First-principles data

We ran GGA-PBE on Nb5AuGaB [Fmmm] and found that its V/N is 16.3 Å³ per atom.

We ran r²SCAN on Sr6ThO8 [#65] and found that its V/N is 18.3 Å³ per atom.

We ran r2SCANh on TlCl [#225] and found that its V/N is 33.5 Å³ per atom. Experiment gives TlCl (Pm-3m) a volume of 29.68 Å³/atom (diffraction).

When K4Na2O3 [#12] is calculated with HSE, the V/N is 20.0 Å³ per atom.

We ran r2SCAN+U on KV(SO4)2 [#148] and found that its V/N is 13.2 Å³ per atom.

We ran r2SCAN+rVV10 on Mg5(OH)10·18H2O [#1] and found that its V/N is 7.6 Å³ per atom.

We ran r²SCAN on ScSbO4 [#65] and found that its V/N is 11.9 Å³ per atom.

When KHSO4·H2O [P1] is calculated with r2SCAN+rVV10, the V/N is 11.5 Å³ per atom.